Simulation summary

PbSr3H2 in No. 63 by PET-OMat-S (machine-learned potential) -> volume per atom 27.8 Å³ per atom
CaSbO3 in No. 148 by r2SCAN+D3(BJ) -> volume per atom 13.5 Å³ per atom
ordered InSb0.2As0.8 in No. 139 by DFT (LDA) -> volume per atom 23.3 Å³ per atom
HgCdSSe in No. 160 by DFT-HSE06 -> volume per atom 27.5 Å³ per atom
C3H9IGe in No. 11 by rVV10 -> volume per atom 12.7 Å³ per atom
InAlO3 in R3c by DFT-HSE06 -> volume per atom 10.2 Å³ per atom
ZnRu4Ta3 in No. 166 by PET-OMat-S (machine-learned potential) -> volume per atom 15.4 Å³ per atom
Pd5Ti3 in No. 123 by DFT-PBEsol -> volume per atom 15.1 Å³ per atom
Sc2YAlN4 in Cmm2 by PET-OMat-S (machine-learned potential) -> volume per atom 11.9 Å³ per atom
Fr2AsOF5 in I4mm, -1.6% uniaxial strain along [110] by r2SCAN+D4 -> volume per atom 21.4 Å³ per atom
chalcopyrite InAgTe2, under 2 GPa pressure by DFT-HSE06 -> volume per atom 32.7 Å³ per atom; vs experiment: InAgTe2 (I-42d) at ambient pressure: volume 33.02 Å³/atom (diffraction)
FeCoSe3 in Cmc21 by SevenNet-l3i5 (machine-learned potential) -> volume per atom 16.0 Å³ per atom